Simulation summary

Crystal, Space group, Case, Functional, Remark, Result, experiment
Rh2S3, Pbcn, -, r²SCAN, -, calculated minimum direct band gap 0.47 eV, "band gap 0.8 eV (orthorhombic, thermal gap)"
tetragonal TiBe12, -, -, r2SCAN+D4, -, elastic constant C33 312 GPa; elastic constant C44 139 GPa; elastic constant C66 125 GPa, -
Ni3Sn-type Sc3In, -, -, optB86b-vdW, -, E_form -0.32 eV/atom, -
wurtzite CuH, -, -, r2SCAN0, -, elastic constant C33 161 GPa; elastic constant C44 41.3 GPa; elastic constant C66 38.7 GPa, -
Li2PbGeS4, I-42m, -, PBE0, -, mean atomic volume 20.8 Å³ per atom, -
GdCd4O(BO3)3, Cm, -, RPBE, -, Gd spin moment 6.79 Bohr magnetons, -
wolframite-type MgWO4, P2/c, on the r2SCAN structure, "AFQMC, under hydrostatic pressure", "in a supercell of 12 atoms, carried to the infinite crystal by the RPA", bulk elastic modulus 142 GPa, "bulk modulus 160 GPa (wolframite, powder, high-pressure x-ray diffraction)"
wolframite InTaO4, -, -, r2SCANh, -, calculated energy band gap 5.18 eV, -
rock-salt EuTe, -, -, r2SCAN+rVV10, -, "sound velocity, longitudinal 3.30 km/s; v_T 1.99 km/s; T_D 195 K", "Debye temperature 140 K (calorimetric, specific heat)"
δ-MoN, P6_3mc, -, vdW-DF2, -, mean atomic volume 10.9 Å³ per atom, volume 10.01 Å³/atom (diffraction)
post-perovskite CaIrO3, -, -, r2SCAN+D4, -, calculated energy band gap 0.00 eV, "band gap 0.34 eV (post-perovskite, resistivity)"
wurtzite MgTe, -, r2SCAN+rVV10 optimized structure, G0W0@r2SCAN, -, calculated energy band gap 4.12 eV, "band gap 3.49 eV (β, wurtzite, direct)"
zinc-blende HgTe, -, -, "PET-OMat, harmonic, on a structure that the potential relaxed and DFT didn't", without LO-TO splitting, highest Γ-point phonon frequency 102 cm⁻¹, "HgTe (zinc blende, F-43m): highest zone-centre phonon 116 cm⁻¹ (film, 1.5 K, resonant Raman scattering)"
LiNO3, R-3c, -, "BEEF-vdW, with its ensemble's spread", -, E_form -0.95 eV/atom, formation enthalpy -112 kcal/mol (298 K)
γ′-Fe4N, -, -, optB88-vdW, -, net magnetization 1.96 μB per atom, "saturation moment per atom 1.78 μB (0 K, absolute saturation)"
CoGa2O4, Imma, -, PBE0, -, calculated energy band gap 3.36 eV, "CoGa2O4 (spinel, Fd-3m): band gap 3.55 eV"
rock-salt PbTe, -, r2SCAN+rVV10 optimized structure, B3LYP, -, calculated minimum direct band gap 1.60 eV, "smallest direct gap 0.32 eV (rocksalt, 300 K)"
YAuGe, P63mc, -, HSE, -, T_D 291 K, "Debye temperature 289 K (calorimetric, T^3 term of the low-temperature specific heat)"
KTP-type RbTiO(PO4), -, -, MS2, -, E_form -2.71 eV/atom, -
alpha-Cr2O3, -, after r2SCAN+U structural relaxation, r2SCAN0, -, calculated minimum direct band gap 6.10 eV, "Cr2O3 (corundum, R-3c): smallest direct gap 3.2 eV (film, 300 K, UV-Vis-IR absorption)"
LiGdF4 (lithium gadolinium fluoride), I4_1/a, -, optB86b-vdW, -, elastic constant C33 153 GPa; elastic constant C44 36.2 GPa; elastic constant C66 23.3 GPa, -
CoF2, P42/mnm, -, revPBE, -, elastic constant C33 166 GPa; elastic constant C44 31.3 GPa; elastic constant C66 69.0 GPa, -
TbB4 (terbium boride), P4/mbm, -, AM05, -, shear modulus (isotropic average) 151 GPa; Young's modulus (isotropic average) 357 GPa; isotropic Poisson's ratio 0.183; elastic constant C11 462 GPa; elastic constant C12 84.2 GPa; elastic constant C13 37.2 GPa, -
MnGeP2, I-42d, -, r²SCAN, -, length of lattice vector a 5.582 angstrom; lattice parameter c 10.603 angstrom, -